Computed values

Sr₂GeO₃ (P1) / DFT (r2SCAN) / calculated band-gap energy 0.92 eV
ScB₃S₆ (P6₃/m) / r²SCAN+rVV10 / calculated band-gap energy 2.31 eV
Ba₂Sm₂ZnMn₂FeO₁₀ (P4̄m2) / r²SCANh (remark: 4f levels left out) / calculated band-gap energy 1.63 eV
B2O3 (P32) / PBE0 / calculated band-gap energy 11.31 eV; vs measured: B2O3 (amorphous): optical gap 7.2 eV
MgBe₃GeB₃P₃O₁₈ (P6̄c2) / hybrid DFT (HSE06) / calculated band-gap energy 7.03 eV
Ca₃WInAs₅ (P1̄) / DFT (r2SCAN) / calculated band-gap energy 0.63 eV
GaTi₂TaO₈ (P2/m) / r²SCANh / calculated band-gap energy 3.55 eV
ScMoO₂ (P1̄) / DFT (r2SCAN) / calculated band-gap energy 0.00 eV
NiSbO(PO₄) (P2₁/c) / r²SCAN+U+rVV10 / calculated band-gap energy 3.68 eV
La₂MoO₆ (I4̄2m) / DFT (r2SCAN) / calculated band-gap energy 3.97 eV; vs measured: band gap 3.65 eV (powder, absorption edge from reflection spectrum)
LaAgMgSe₃ (C2/m) / r²SCAN+rVV10 / calculated band-gap energy 0.34 eV
Mg₃RhO₆ (Ia3̄) / hybrid DFT (HSE06) / calculated band-gap energy 1.31 eV
Cu₆SnO₈ (Fm3̄m) / r²SCAN+U / calculated band-gap energy 1.20 eV
Cs6MgGe6Si2 (Fmm2) / hybrid DFT (HSE06) / calculated band-gap energy 1.87 eV
MgZrTe₃ (C2/m) / r²SCAN+rVV10 / calculated band-gap energy 0.37 eV
CsGa₃Te₈Cl₁₂ (Pm) / hybrid DFT (HSE06) / calculated band-gap energy 1.23 eV
Na₂₁CaZr₁₂O₃₅(NO₂) (Pm) / hybrid DFT (HSE06) / calculated band-gap energy 4.28 eV
Cu3IrO5 (P63/mmc) / DFT (r2SCAN) / calculated band-gap energy 0.00 eV
Be₂AlCN (P3m1) / DFT (r2SCAN) / calculated band-gap energy 2.57 eV
Pd₂Se₃ (C2/c), non-spin-polarized / r²SCAN+rVV10 / calculated band-gap energy 0.00 eV
CaZrSe₃ (Pnma) / DFT (r2SCAN) / calculated band-gap energy 1.43 eV
K₂CoO₃ (Cmce) / hybrid DFT (HSE06) / calculated band-gap energy 3.12 eV
Al₂(CN₂)₃ (R3̄c) / hybrid DFT (HSE06) / calculated band-gap energy 4.18 eV
NaLiMgTe₂ (P3m1) / hybrid DFT (HSE06) / calculated band-gap energy 2.79 eV